Computed values

formula, symmetry, case, theory, result, observed
CdZnSSe, Pmm2, +2.4% biaxial strain in the (001) plane, PBE0, "calculated direct gap Eg,dir 2.674 eV", "Cd0.5Zn0.5S0.5Se0.5 (wurtzite, P63mc): band gap = 2.45 eV (film, 300 K, optical transmission)"
Mg2HgZnTe4, Pmm2, -, LDA (VWN), "calculated direct gap Eg,dir 0.803 eV", -
Ba6S5Te, C2/m, +4.5% [001]/[010] shear strain, HSE06 hybrid DFT, "calculated direct gap Eg,dir 2.902 eV", -
silicon carbide, P-6m2, -, HSE06 hybrid DFT, "calculated direct gap Eg,dir 2.805 eV", "SiC (3C, F-43m): smallest direct gap = 6.0 eV (298 K)"
3R-MoSSe, R3m, -, r²SCAN+D3(BJ), "calculated direct gap Eg,dir 1.682 eV", -
2H-WSe2, P63/mmc, -2% uniaxial strain along [0001], HSE06+D3(BJ), "calculated direct gap Eg,dir 1.896 eV", "unstrained WSe2 (2H, P63/mmc): smallest direct gap = 1.73 eV"
LiCuHfBr6, R3, +0.75% [1-100]/[0001] shear strain, r²SCAN+D3(BJ)-ATM, "calculated direct gap Eg,dir 2.259 eV", -
BeHg4Te5, I-4, -, r²SCANh, "calculated direct gap Eg,dir 0.719 eV", -
1T-SnSe2, P-3m1, at 2 GPa, HSE06+D3(BJ), "calculated direct gap Eg,dir 1.779 eV", "SnSe2 (CdI2 type (C6), P-3m1) at ambient pressure: smallest direct gap = 1.62 eV (direct transition, optical absorption)"
MgTe, P-3m1, -, rev-vdW-DF2, "calculated direct gap Eg,dir 1.863 eV", MgTe (F-43m): band gap = 3.5 eV (quoted in the Experimental column of Table 1)
MgCdSSe, Pmm2, at 1.5 GPa, vdW-DF-cx, "calculated direct gap Eg,dir 1.800 eV", -
KMgPCl6, P312, +2.4% biaxial strain in the (10-10) plane, PBEsol0, "calculated direct gap Eg,dir 4.863 eV", -
MgHfN2, R-3m, -, HSE06 hybrid DFT, "calculated direct gap Eg,dir 3.499 eV", -
AlPS3Se, P1, -, WC, "calculated direct gap Eg,dir 1.995 eV", -
beta-lead(II) oxide, Pbcm, under biaxial strain of +0.5% in the (100) plane, HSE06 hybrid DFT, "calculated direct gap Eg,dir 3.269 eV", "unstrained PbO (P4/nmm): smallest direct gap = 2.84 eV (300 K, optical absorption)"
chalcopyrite silver gallium selenide, -, under an applied pressure of 3 GPa, HSE06 hybrid DFT, "calculated direct gap Eg,dir 1.520 eV", "AgGaSe2 (chalcopyrite, I-42d) at ambient pressure: band gap = 1.83 eV (300 K)"
ZrSn2S5Se, Cm, -, DSH, "calculated direct gap Eg,dir 1.733 eV", -
B4P3Sb, P3m1, +0.5% uniaxial strain along [1-100], HSE12s, "calculated direct gap Eg,dir 1.863 eV; total energy per atom referenced to zero strain 0.359 meV/atom; uniaxial stress (tension positive) 1.772 GPa", -
magnesium telluromolybdate, P312, -, HSEsol, "calculated direct gap Eg,dir 1.930 eV; mh* (harmonic average over directions) 1.264 m₀", -
B4 magnesium selenide, -, under biaxial strain of -0.75% in the (11-20) plane, M06-2X, "calculated direct gap Eg,dir 5.808 eV", "unstrained MgSe (zinc blende, F-43m): band gap = 4.05 eV (300 K)"
CdS, I4/m, -, r2SCAN meta-GGA, "calculated direct gap Eg,dir 1.757 eV", "CdS (wurtzite, P63mc): band gap = 2.45 eV (direct)"
Rb2PdAsP, P2_1/m, under biaxial strain of -1.2% in the (001) plane, HSE06 hybrid DFT, "calculated direct gap Eg,dir 1.827 eV", -
Be3Hg3S4Se2, P3m1, -, B3PW91, "calculated direct gap Eg,dir 0.891 eV", -
NbVO5, P4/nmm, -, B1WC, "calculated direct gap Eg,dir 3.066 eV", -